Computed values

Si2Ge2H, two-dimensional (2D) nanosheet, Cl substituted for the outermost H atoms by HSE06@PBE -> theoretical VBM–CBM gap 1.12 eV
zirconium monochloride (ZrCl) in No. 166, two-dimensional (2D) nanosheet, 2-layer by LDA (VWN) -> theoretical VBM–CBM gap 0.00 eV
wulfenite (lead molybdate), (001) facet, 6.2-Å-thick slab by HSE06@PBE -> theoretical VBM–CBM gap 4.58 eV
ordered Sn0.5Si0.25Ge0.25Se1.5S0.5, two-dimensional (2D) nanosheet by HSE06@PBE -> theoretical VBM–CBM gap 0.90 eV
LaYSc2O6 in No. 8 by HSE -> theoretical VBM–CBM gap 4.83 eV
hcp strontium in No. 194 by r²SCAN+D4 -> theoretical VBM–CBM gap 0.00 eV [lab value: Sr (phase not stated): band gap 0 eV (metallic, no gap)]
VNbC2 (10-10) surface in No. 166, 5.3-Å-thick slab by GGA-PBEsol -> theoretical VBM–CBM gap 0.00 eV
Cu2HfP2 (0001) surface in No. 164, 12.2-Å-thick slab by r²SCAN -> theoretical VBM–CBM gap 0.00 eV
ordered Ta0.5Nb0.5N in No. 157 by TPSS -> theoretical VBM–CBM gap 0.00 eV
cadmium antimonide (CdSb) in No. 61 by GGA-PBEsol (remark: doubtful: the gap is so narrow that the bands may be crossed or inverted) -> theoretical VBM–CBM gap 0.02 eV [lab value: band gap 0.45 eV (300 K, quoted from Ermanis and Miller)]
Ta3Ga2, slab model of the (100) surface, ~10 Å thick by LDA -> theoretical VBM–CBM gap 0.00 eV
Ga4Te2SeS in P3m1 by HSEsol -> theoretical VBM–CBM gap 1.01 eV
SnGe2N4 (010) surface in No. 11, 4.8-Å-thick slab by r²SCAN -> theoretical VBM–CBM gap 0.32 eV
ilmenite-type cadmium metastannate by HSE06@PBE -> theoretical VBM–CBM gap 2.68 eV [lab value: band gap 3.07 eV (ilmenite)]
sodium yttrium fluoride (NaYF4) in No. 166, (11-20) facet, 7.9-Å-thick slab by SCAN -> theoretical VBM–CBM gap 6.97 eV
ScInO3 in No. 161 by PW91 -> theoretical VBM–CBM gap 2.52 eV
GeHfSiO6 in No. 3 by PBE+rVV10L -> theoretical VBM–CBM gap 4.24 eV
ZnSn2O5 in Cmcm, (001) surface, 15.6 Å film by PBEsol+U -> theoretical VBM–CBM gap 0.73 eV
AlIn2Ga3As6 in P31m by HSE -> theoretical VBM–CBM gap 0.90 eV
InGa2Al3As2P4 in No. 1 by HSE06@PBE -> theoretical VBM–CBM gap 2.06 eV
ilmenite lithium niobate by GGA-PBEsol -> theoretical VBM–CBM gap 3.92 eV [lab value: LiNbO3 (trigonal, R3c): band gap 4.2 eV (single crystal)]
Ga6Se3Te2S, two-dimensional (2D) nanosheet by HSE06@PBE -> theoretical VBM–CBM gap 2.80 eV
Hf2Ni2PbSi in P-4m2 by r²SCAN -> theoretical VBM–CBM gap 0.52 eV
RuFe, (110) film, about 8 Å thick, with Rh for the outermost Ru by LDA -> theoretical VBM–CBM gap 0.00 eV
TiC in P63/mmc, (0001) surface, 4.3 Å film by GGA-PBE -> theoretical VBM–CBM gap 0.86 eV
InGaAlP3 (11-20) surface in No. 156, 4.0-Å-thick slab by HSE06@PBE -> theoretical VBM–CBM gap 2.70 eV
BiSbSe3 in No. 12 by LDA (remark: doubtful: the gap is so narrow that the bands may be crossed or inverted) -> theoretical VBM–CBM gap 0.05 eV
Hf3S5Se in Cm, sheet, 1 layer by HSE06@PBE -> theoretical VBM–CBM gap 1.84 eV [lab value: bulk Hf3S5Se (alloy, P-3m1): band gap 1.73 eV (300 K, optical absorption edge)]
rutile-type zirconia (001) surface, 6.5-Å-thick slab by LAK -> theoretical VBM–CBM gap 4.53 eV [lab value: bulk ZrO2 (phase not stated): band gap 5.6 eV]
YGaO3 in No. 12 by HSE06@PBE -> theoretical VBM–CBM gap 4.67 eV
YNbN2S in P-6m2 by revPBE -> theoretical VBM–CBM gap 0.23 eV
ordered Sn0.25Ge0.75 (10-10) surface in No. 164, H-capped slab of thickness 14.4 Å by r²SCAN -> theoretical VBM–CBM gap 0.37 eV